A15 Nb3Ga: calculated and measured properties

Longitudinal speed of sound
- experiment: 5.87 km/s (300 K)
- calculated, r²SCAN: 5.15 km/s

Bulk modulus
- experiment: 198 GPa (powder)
- calculated, r²SCAN: 172 GPa
- calculated, GGA-PBEsol: 178.2 GPa
- calculated, GGA-PBE: 164 GPa

Debye temperature
- experiment: 280 K (A15, low-temperature limit)
- experiment: 262 K (A15, from data above Tc)
- calculated, r²SCAN: 281 K

Band gap
- experiment: 0 eV (A15, a metal, no gap)
- calculated, vdW-DF-cx: 0.00 eV
- calculated, r²SCAN: 0.00 eV
- calculated, PW91: 0.00 eV
- calculated, BLYP: 0.00 eV
- calculated, MS-B86bl: 0.00 eV
- calculated, PBEsol+DMFT: 0.00 eV
- calculated, mBEEF: 0.00 eV
- calculated, GGA-PBEsol: 0.00 eV
- calculated, r²SCAN+SOC: 0.00 eV
- calculated, HSE: 0.00 eV
- calculated, DFT-LDA: 0.00 eV
- calculated, MS2: 0.00 eV
- calculated, GGA-PBE: 0.00 eV
- calculated, MS0: 0.00 eV

Lattice constant a
- experiment: 5.176 Å (A15)
- calculated, r²SCAN: 5.162 Å
- calculated, GGA-PBE: 5.178 Å
- calculated, GGA-PBEsol: 5.118 Å

Volume
- experiment: 17.21 Å³/atom (diffraction)
- calculated, r²SCAN+rVV10: 17.06 Å³/atom
- calculated, r²SCAN: 17.2 Å³/atom
- calculated, SevenNet-l3i5 (machine-learned potential): 17.56 Å³/atom
- calculated, SCAN: 17.03 Å³/atom
- calculated, HSE: 17.04 Å³/atom
- calculated, SevenNet-0 (machine-learned potential): 17.53 Å³/atom
- calculated, PET-OMAD-S (machine-learned potential): 16.8 Å³/atom
- calculated, BLYP: 18.17 Å³/atom
- calculated, DFT-LDA: 16.36 Å³/atom
- calculated, GGA-PBE: 17.37 Å³/atom
- calculated, AM05: 16.93 Å³/atom
- calculated, GGA-PBEsol: 16.77 Å³/atom
- calculated, MS-PBEl: 17.09 Å³/atom
- calculated, LAK: 18.24 Å³/atom